[revPBE+D3(BJ)] triclinic ordered Ge0.5Sn0.25Si0.25O2 in P1, #1 (remark: doubtful): hole mass (harmonic mean over directions) = 7.468 m_e
[rVV10] orthorhombic WCr2Si6 in C222, #21, neutral V_W defect, 36-atom cell, from the pure elements (remark: doubtful: it includes the strain energy of another functional's geometry): formation energy = 2.0 eV
[HSE06@PBE] diamond cubic elemental silicon(001) in Fd-3m, #227, 10.9 Å film, hydrogen-capped: electron affinity = 3.5 eV
[DFT (PBEsol)] α-quartz germanium(IV) oxide in P3121, #152, In_Ge defect, 1 in 9: lattice constant a = 5.136 Å, lattice constant c = 5.694 Å, mean distance from the doped site to its 4 nearest neighbours = 2.035 Å, change in volume per atom = 3.320 %
[WC] NiCu2 in Fm-3m, (111) surface, 15.9 Å film: work function = 5.1 eV
[rev-vdW-DF2] orthorhombic NbWMo2S8 in Pmm2, #25, Sb_Mo defect (site 1 of 2), 1 in 4: lattice constant a = 3.284 Å, lattice constant b = 12.25 Å, lattice constant c = 5.651 Å, mean distance from the doped site to its 6 nearest neighbours = 2.589 Å, change in volume per atom = 4.425 %
[DFT (PBE)] orthorhombic nickel monosilicide in Pmmn, #59: density of states within about 0.2 eV of the Fermi level = 0.290 states/eV per atom, mean Fermi velocity = 5.680 10⁵ m/s
[MACE-MPA-0 (machine-learned potential)] monoclinic ordered In0.4Ga0.4Al0.2Sb0.4As0.6 in Cm, #8: longitudinal speed of sound in a polycrystal = 4.073 km/s, transverse speed of sound in a polycrystal = 2.204 km/s, elastic Debye temperature = 240.4 K
[DFT-LDA] NiFe in R-3m: net magnetic moment = 1.6 μB per atom [experiment: NiFe (alloy, Fm-3m): saturation moment per atom 1.64 μB (magnetic induction)]
[DFT-LDA] SrBi2O6 in P-31m, (11-20) surface, 8.4 Å film (remark: doubtful: it includes the strain energy of another functional's geometry): surface energy = 1.2 J/m²
[optB88-vdW] orthorhombic Pb2Si2GeC3 in Fmm2, #42: density of states within about 0.4 eV of the Fermi level = 0.300 states/eV per atom
[DFT-LDA] trigonal InGaAl4N6 in P3m1, #156, Ti_Al defect (site 3 of 4), 1 in 16 (remark: doubtful: the moment doesn't fit the electron count, so bands are partly filled on this k-mesh): net spin moment of the cell = 0.762 μB, largest spin moment on one atom = 0.489 μB
[DFT (PBE)] CuAu-ordered GaAs0.5P0.5: bulk modulus = 68 GPa
[AM05] Na4Mg4SbP3 in Cm (remark: doubtful: the gap is so narrow that the bands may be inverted): hole mass (harmonic mean over directions) = 0.245 m_e
[DFT (PBEsol)] tetragonal Hf2N2O in I4/mmm, #139, neutral N_i defect, 25-atom cell, from the pure elements: formation energy = 2.7 eV
[rev-vdW-DF2] Ge2Sb2S5 in P-3m1, sheet, 1 layer: cleavage energy = 0.3 J/m²
[DFT (PBEsol)] Al2CS in R3m: volume = 15 Å³ per atom
[DFT (PBEsol)] rhombohedral ordered In0.6Ga0.4P0.4As0.6 in R3m, #160: volume = 25 Å³ per atom
[revPBE] hexagonal NbReSi in P-62m, #189: density of states within about 0.4 eV of the Fermi level = 0.578 states/eV per atom
[DFT-LDA] tetragonal Ti5AlI2 in I4/mmm, #139 (remark: doubtful: it includes the strain energy of another functional's geometry): formation energy = -0.5 eV per atom
[DFT (PBE)] C1b NiMnSb: formation energy = -0.2 eV per atom
[DFT (PBEsol)] B2 nickel monoaluminide: density of states within about 0.4 eV of the Fermi level = 0.431 states/eV per atom
[DFT (PBEsol)] β-platinous iodide in P21/c, #14: lattice constant a = 6.738 Å, lattice constant b = 8.536 Å, lattice constant c = 6.871 Å, density = 7.808 g/cm³, mean distance to the nearest neighbour = 2.595 Å, β of the conventional cell = 104.9 ° [experiment: density 7.65 g/cm³]
[r2SCAN+D3(BJ)] WSSe in Cm, sheet, 1 layer (remark: doubtful): ionization potential = 5.5 eV